Within DFT-PBEsol, CoRhCl6 (R-3) (remark: doubtful: the run may have ended in a false, metastable or unconverged electronic or spin state) is found to have a density of states within about 0.2 eV of the Fermi level of 1.034 states/eV per atom, a spin polarisation near the Fermi level of -32.16 % and a largest spin moment on one atom of 2.341 μB.

Within DFT-PBEsol, PbPtO3 (Cmcm) (remark: doubtful: the gap is so narrow that the bands may be inverted) is found to have a mean electron effective mass of 0.77 m_e.

Within r2SCAN+D3(BJ), beta-TeO2 (Pbca) is found to have a volume of 15.2 Å³/atom. Measurements on it find a volume of 15.36 Å³/atom (diffraction).

Within TM, Pt4P2O9 (Pnma) is found to have a calculated band gap of 0.15 eV.